Crystal, Symmetry, Case, Functional, Bulk resistivity at room temperature [uOhm cm], experiment
TaW3Mo4, Pmmm, on the lattice of TaV3Mo4, PBEsol, 4, -
Y3LiAl3Ge2, P-62m, -, r2SCAN, 34, -
PtRh, P-6m2, -, PBEsol, 15, -
AlHfZn, I4mm, on the lattice of MgHfZn, r2SCAN, 28, -
BaMgZn2Ga2, P-3m1, -, r2SCAN, 29, -
NbZn, P21/m, on the lattice of MoZn, r2SCAN, 23, -
RhCu3, Cmmm, -, PBEsol, 8, -
NiRhV6, Pm-3, -, r2SCAN, 74, -
Y3Sb2Te, P-3m1, -, PBEsol, 21, -
PdTe2, Pnnm, -, PBEsol, 48, "PdTe2 (CdI2 type, P-3m1): resistivity = 60 μΩ cm (ceramic, 300 K, electrical resistivity)"
CuRh2Zr, P4/mmm, -, PBEsol, 21, -
V4C3, R-3m, -, PBEsol, 29, -
Rh7Ru, Fm-3m, at the lattice parameters of RuPt7, PBEsol, 11, -
GaNiPtLa, R3m, -, PBEsol, 23, -
GaIrCaSi, R3m, at the lattice parameters of CaIrGaAl, r2SCAN, 27, -
RhPt3Ca2, R-3m, -, PBEsol, 16, -
RuNiLaGe2, I-4m2, -, r2SCAN, 22, -
ordered Ti0.5Zr0.5GeSi, F222, -, r2SCAN, 16, -
Mo7Nb, I4/mmm, -, PBEsol, 5, -
ordered Ba0.5Ca0.5, P4/mmm, -, PBEsol, 66, -
ordered Mg0.5Zn1.5Cu, P6/mmm, -, r2SCAN, 10, -
Mo3TaTi2, P3m1, -, r2SCAN, 24, -
AuPtY2, Amm2, at the lattice parameters of Y2PtCu, r2SCAN, 17, -
Y2InSn, Amm2, -, PBEsol, 34, -
Zn6Zr, Fm-3m, -, PBEsol, 122, -
Cu3SrSi2, P6/mmm, at the lattice parameters of SrPt3Si2, r2SCAN, 29, -
Pt2Ge, I4/mmm, on the lattice of Pt2Si, PBEsol, 5, -
Mg2B, P-3m1, -, r2SCAN, 6, -
TiVCN, R3m, -, PBEsol, 30, -
Ba2ZnCd, P4/mmm, on the lattice of Ba2ZnIn, r2SCAN, 30, -
SrMgIn3, I-4m2, -, PBEsol, 20, -
ZnRuZr2, P4/mmm, at the lattice parameters of Ti2RuZn, r2SCAN, 15, -